[EAM (force field)] FeCoPtNi in Pmmm, -2.4% (010) biaxial strain: volume = 11.6 Å³/atom
[PET-OMat-S (machine-learned potential)] Si3CSn2 in P3m1: formation energy = 0.36 eV/atom
[PBE+D3(BJ)] selenium monosulfide in P1, ordered, space group P1, 67% unlike pairs (remark: doubtful): lattice constant a = 4.121 Å
[MACE-MPA-0 (machine-learned potential)] H3AlO3 in P212121, +2% biaxial strain in the (001) plane: volume = 7.2 Å³/atom; vs observed: unstrained H3AlO3 (P21/c): volume = 7.39 Å³/atom (diffraction)
[DFT (LDA)] ordered AlTe0.375Se0.375S0.25 in Pm: formation energy = -0.64 eV/atom
[DFT-PBEsol] W2MoSi6 in C2/m, +0.75% [100] uniaxial strain: density of states within about 0.2 eV of the Fermi level = 0.090 states/eV per atom, energy relative to the unstrained cell = 1.134 meV/atom, uniaxial stress, positive in tension = 3.690 GPa
[PW91] TiZrN2 in P-6m2: density of states within about 0.2 eV of the Fermi level = 0.295 states/eV per atom, mean Fermi velocity = 4.093 10⁵ m/s
[PW91] ordered AgTa0.5Nb0.5O3 in R-3 (remark: doubtful: it includes the strain energy of another functional's geometry): formation energy = -1.95 eV/atom
[DFT-r2SCAN] sodium chromite in C2/m: largest spin moment on one atom = 2.438 μB
[DFT (LDA)] ordered W0.5Mo0.5Se1.5Te0.5 in P3m1, -2.4% [0001] uniaxial strain: computed band gap = 0.50 eV
[DFT-PBE] ordered Mg0.2Zn0.8O in P6_3mc: mean electron effective mass = 0.19 m_e
[DFT-PBEsol] Cu2NiSn in Amm2, +2.4% [010] uniaxial strain: density of states within about 0.2 eV of the Fermi level = 0.449 states/eV per atom, energy relative to the unstrained cell = 2.424 meV/atom, uniaxial stress, positive in tension = 2.301 GPa
[rev-vdW-DF2] ScAlO3 in R3m: hole mass (harmonic mean over directions) = 0.889 m_e
[PBE+U] SrCrNiO4 in Pmmn: largest spin moment on one atom = 2.260 μB
[DFT-PBEsol] LaSbSc2O6 in R32: lattice constant a = 5.701 Å, lattice constant c = 13.71 Å, density = 5.762 g/cm³, mean distance to the nearest neighbour = 2.119 Å
[MACE-MPA-0 (machine-learned potential)] CeYIr6B4 in P6/mmm: elastic constant C44 = 125.1 GPa
[DFT-PBE] zincblende gallium arsenide, -0.8% (001) biaxial strain: volume = 23.5 Å³/atom; vs observed: unstrained GaAs (F-43m): volume = 22.59 Å³/atom (diffraction)
[DFT-PBEsol] ordered Zr0.5Ti0.5O2 in Pmn2_1, -2% (001) biaxial strain: lattice constant a = 3.814 Å, lattice constant b = 6.109 Å, lattice constant c = 9.488 Å, density = 3.051 g/cm³, mean distance to the nearest neighbour = 1.878 Å, shortest distance from O to its first shell of neighbours = 1.770 Å; vs observed: unstrained Zr0.5Ti0.5O2 (orthorhombic, Pbcn): density = 5.15 g/cm³ (theoretical density from unit cell)
[rev-vdW-DF2] PtSiCSn in P3m1, +0.75% (0001) biaxial strain: volume = 16.4 Å³/atom
[DFT-HSE06] In4GaAlN6 in Cm: computed band gap = 1.71 eV
[PET-MAD-S 1.6+D3(BJ) (machine-learned potential)] antimony telluride in R-3m: shear modulus (Hill average) = 18.00 GPa, Young's modulus (Hill average) = 44.83 GPa, elastic constant C11 = 60.89 GPa, elastic constant C12 = 16.70 GPa, elastic constant C13 = 18.68 GPa, elastic constant C33 = 38.84 GPa; vs observed: shear modulus = 18 GPa (polycrystal, 300 K, resonant ultrasound), Young's modulus = 45 GPa (polycrystal, 300 K, resonant ultrasound)
[DFT-r2SCAN] anatase titanium dioxide: computed smallest direct gap = 2.829 eV; vs observed: smallest direct gap = 3.98 eV (anatase, experiment quoted from earlier work)
[PBE+U] Ca3InFeO6 in R-3c: lattice constant a = 9.382 Å, lattice constant c = 11.08 Å
[DFT-PBEsol] WSeTe, sheet, +0.5% uniaxial strain along a shortest lattice vector: energy relative to the unstrained cell = 0.278 meV/atom, uniaxial stress, positive in tension = 0.539 N/m